rhombohedral FeBiO3 / PBE+U / bulk modulus: 99 GPa [expt.: bulk modulus = 100 GPa (powder, synchrotron XRD in a diamond anvil cell at room temperature)]
hcp Co in P63/mmc / vdW-DF2 / bulk modulus: 177 GPa [expt.: bulk modulus = 196 GPa (hcp, extrapolated to 0 K)]
beta-PdH / revTPSS / bulk modulus: 201 GPa [expt.: bulk modulus = 147 GPa (X-ray diffraction to 100 GPa)]
α-Ti in P63/mmc / HSE06 / bulk modulus: 127 GPa [expt.: bulk modulus = 105 GPa]
hcp Tb in P63/mmc / r²SCAN+rVV10 / bulk modulus: 41 GPa [expt.: bulk modulus = 38.7 GPa (α, 298 K)]
α-Mg3Bi2 in P-3m1 / PBE+D3 / bulk modulus: 41 GPa [expt.: bulk modulus = 37 GPa (trigonal CaAl2Si2-type, 300 K, equation of state fit to powder XRD)]
rock-salt VN in Fm-3m / OFR2 / bulk modulus: 339 GPa [expt.: VN (B1, Fm-3m): bulk modulus = 268 GPa (film on MgO substrate)]
spinel Cr2FeO4 / r²SCAN+U, Reuss's bound at 300 K / bulk modulus: 187 GPa [expt.: bulk modulus = 203.7 GPa (298 K, adiabatic)]